| crystal | space group | system | method | remark | result | measured |
|---|---|---|---|---|---|---|
| beta-Si3N4 | P63/m | - | DFT (PBEsol) | - | shear modulus (Hill average) 117.9 GPa; Young's modulus (Hill average) 304.3 GPa; elastic constant C11 407.5 GPa; elastic constant C12 190.4 GPa; elastic constant C13 113.5 GPa | shear modulus = 123 GPa (β), Young's modulus = 300 GPa (ceramic, hot-pressed tool material), C11 = 433 GPa (single crystal, Brillouin scattering), C12 = 195 GPa (single crystal, Brillouin scattering), C13 = 127 GPa (single crystal, Brillouin scattering) |
| zinc-blende indium antimonide | - | - | DFT (PBE) | - | shear modulus (Hill average) 19.08 GPa; Young's modulus (Hill average) 48.79 GPa; elastic constant C11 53.66 GPa; elastic constant C12 28.17 GPa; elastic constant C44 25.01 GPa; Poisson's ratio (Hill average) 0.278 | shear modulus = 22.1 GPa (isotropic average of measured elastic constants), Young's modulus = 61.9 GPa (zincblende, isotropic polycrystal average), C11 = 67.2 GPa (ZnS type, single crystal, adiabatic), C12 = 37.9 GPa, C44 = 30.2 GPa (cubic, single crystal, 298 K), Poisson's ratio = 0.27 (sphalerite) |
| fcc zirconium | - | - | ADP (force field) | - | shear modulus (Hill average) 25.32 GPa; Young's modulus (Hill average) 71.14 GPa; elastic constant C11 127.3 GPa; elastic constant C12 123.5 GPa; elastic constant C44 75.58 GPa; Poisson's ratio (Hill average) 0.405 | Zr (P63/mmc): Young's modulus = 94.5 GPa, Poisson's ratio = 0.34 (polycrystal, crystal bar); Zr (hcp, P63/mmc): shear modulus = 35 GPa |
| PbZn2N2 | P-3m1 | - | DFT (PBEsol) | - | shear modulus (Hill average) 50.67 GPa; Young's modulus (Hill average) 133.6 GPa; elastic constant C11 203.1 GPa; elastic constant C12 79.41 GPa; elastic constant C13 89.23 GPa; elastic constant C33 178.1 GPa | - |
| CuZnO2 | P3m1 | - | MACE-MPA-0 (machine-learned potential) | - | shear modulus (Hill average) 23.14 GPa; Young's modulus (Hill average) 65.42 GPa; elastic constant C11 164.3 GPa; elastic constant C12 123.5 GPa; elastic constant C13 96.90 GPa; elastic constant C33 173.0 GPa | - |
| W2MoSi6 | C222 | - | DFT (r2SCAN) | doubtful | shear modulus (Hill average) 165.7 GPa; Young's modulus (Hill average) 401.7 GPa; Poisson's ratio (Hill average) 0.212; longitudinal speed of sound in a polycrystal 7.196 km/s; transverse speed of sound in a polycrystal 4.352 km/s; elastic Debye temperature 604.1 K | - |
| PbHgTe2 | P4/mmm | - | DFT (PBEsol) | - | shear modulus (Hill average) 17.07 GPa; Young's modulus (Hill average) 45.72 GPa; elastic constant C11 70.83 GPa; elastic constant C12 47.73 GPa; elastic constant C13 23.44 GPa; elastic constant C33 95.45 GPa | - |
| ordered HgSe0.5S0.5 | P-4m2 | - | Stillinger-Weber (force field) | - | shear modulus (Hill average) 21.27 GPa; Young's modulus (Hill average) 56.99 GPa; elastic constant C11 90.49 GPa; elastic constant C12 38.98 GPa; elastic constant C13 48.65 GPa; elastic constant C33 80.33 GPa | - |
| ordered PbSe0.5Te0.5 | R-3m | at the lattice parameters of Sn2SeTe | DFT (PBEsol) | - | shear modulus (Hill average) 32.92 GPa; Young's modulus (Hill average) 84.99 GPa; elastic constant C11 111.9 GPa; elastic constant C12 34.97 GPa; elastic constant C13 57.47 GPa | - |
| V5P4Br4 | Cm | - | MACE-MPA-0 (machine-learned potential) | - | shear modulus (Hill average) 18.72 GPa; Young's modulus (Hill average) 45.75 GPa | - |
| ordered In0.4Al0.6P | Imm2 | - | GFN1-xTB (tight binding) | - | shear modulus (Hill average) 32.15 GPa; Young's modulus (Hill average) 83.57 GPa | - |
| Co3NiGeSi3 | Pm | - | SevenNet-l3i5 (machine-learned potential) | doubtful: it relaxed to a cell whose proportions differ from the given one's by over 8% | shear modulus (Hill average) 59.94 GPa; Young's modulus (Hill average) 160.7 GPa; Poisson's ratio (Hill average) 0.341; longitudinal speed of sound in a polycrystal 6.087 km/s; transverse speed of sound in a polycrystal 2.991 km/s; elastic Debye temperature 434.9 K | - |